DFT results

Li<sub>2</sub>ZnSi<sub>2</sub>O<sub>6</sub> (P2, no. 3) by PBE+D3 => enthalpy of formation -2.4 eV per atom
HfTi4N5 (R-3m) by PET-MAD-S 1.6 (machine-learned potential) => single-crystal elastic constant C44 186.1 GPa, Voigt-Reuss-Hill Poisson ratio ν<sub>VRH</sub> 0.247
HfZr<sub>2</sub>CN<sub>2</sub> (Immm, no. 71) by PBE => atomic volume 12 Å3/atom
SnPtTe<sub>4</sub>(100) slab (C2/m, no. 12), 21.9 Å thick layer by PBE (remark: doubtful: it includes the strain energy of another functional's geometry) => γ<sub>surf</sub> 0.0 J m⁻²
ordered InSe<sub>0.75</sub>S<sub>0.25</sub> (P3m1, no. 156), I-for-Se substitution (I<sub>Se</sub>) (site 1 of 3), on 1 of 12 sublattice sites by PBE+D3(BJ) => substitution energy E<sub>sub</sub> 0.8 eV
RuCo<sub>3</sub>Ni<sub>2</sub>(11-20) slab (P3m1, no. 156), 7.6 Å thick layer by PET-OMat-S (machine-learned potential) => γ<sub>surf</sub> 2.5 J m⁻²
greenockite (CdS) by PBEsol => a-axis length 4.118 Å, c-axis length 6.702 Å [experiment: a = 4.14, c = 6.71 Å (wurtzite, 300 K)]
Bi2Sb2SeTe5 (Pm), sheet, 2 layers by LDA (remark: doubtful) => electron affinity 4.6 eV
K5SnAs3 (P21/c), neutral As vacancy (6-fold site), 36-atom cell, from the pure elements by r2SCAN => ΔE<sub>f</sub> 1.9 eV
BPS<sub>4</sub>(100) slab (I-4, no. 82), 7.9 Å thick layer by r2SCAN => γ<sub>surf</sub> 0.6 J m⁻²
AlN(11-20) slab, 4.7 Å thick layer by r2SCAN => electron affinity 3.1 eV [experiment: AlN (wurtzite, P63mc): electron affinity 1.9 eV (298 K)]
B31 NiSi(100) slab, 12.7 Å thick layer by LDA => density of states at the Fermi energy 0.428 states/eV per atom
TiN (P6<sub>3</sub>/mmc, no. 194), O-for-N substitution (O<sub>N</sub>), on 1 of 18 sublattice sites by PBE => density of states within about 0.4 eV of the Fermi energy 0.405 states/eV per atom
ordered In<sub>0.5</sub>Ga<sub>0.5</sub>N(11-20) slab (R3m, no. 160), 5.1 Å thick layer by PW91 => ionization energy 5.0 eV
KTlAg6Se4 (Cm) by r2SCAN => mixing enthalpy with respect to C2/m KAg<sub>3</sub>Se<sub>2</sub> and C2/m TlAg<sub>3</sub>Se<sub>2</sub> -0.472 meV/atom
chalcopyrite LiInTe<sub>2</sub>(110) slab (I-42d, no. 122), 6.9 Å thick layer by HSE06 => theoretical band gap 2.4 eV [experiment: bulk LiInTe2 (tetragonal, I-42d): band gap 1.5 eV (direct)]
wolframite-type ScTaO<sub>4</sub> by PBE (remark: doubtful: it includes the strain energy of another functional's geometry) => enthalpy of formation -3.2 eV per atom
chalcopyrite AgGaSe<sub>2</sub> by SevenNet-l3i5 (machine-learned potential) => atomic volume 26 Å3/atom [experiment: volume 24.42 Å³/atom (diffraction)]
La<sub>2</sub>PtAlSi<sub>2</sub>(100) slab (Imm2, no. 44), 6.4 Å thick layer by MACE-MPA-0 (machine-learned potential) => γ<sub>surf</sub> 1.2 J m⁻²
La<sub>3</sub>YO<sub>6</sub> (Pm, no. 6), F-for-O substitution (F<sub>O</sub>) (site 6 of 6), x_F = 8.33% by r2SCAN => a-axis length 5.959 Å, b 3.970 Å, c-axis length 6.697 Å, change in average atomic volume 0.947 %
Hf<sub>2</sub>CoPt<sub>3</sub>Si<sub>4</sub> (Cm, no. 8) by PET-OMat-S (machine-learned potential) => VRH shear modulus G 63.85 GPa, VRH-averaged elastic modulus E 171.4 GPa, maximum zone-centre vibrational frequency of the computational cell 542.9 1/cm
ordered La<sub>3</sub>AgSi<sub>0.5</sub>Ge<sub>0.5</sub>S<sub>7</sub> (P3, no. 143) by r2SCAN => theoretical density 4.766 g/cm³, mean nearest-neighbour (NN) spacing 2.450 Å, a-axis length 10.49 Å, c-axis length 5.845 Å, mean Si–neighbor distance (4 nearest neighbors) 2.131 Å, mean Ge–neighbor distance (4 nearest neighbors) 2.218 Å
InAlO<sub>3</sub> (Cc, no. 9) by HSE06 => theoretical band gap 3.9 eV
HfGeO<sub>4</sub>(100) slab (Cmmm, no. 65), 16.5 Å thick layer by HSE06@PBE => theoretical band gap 2.6 eV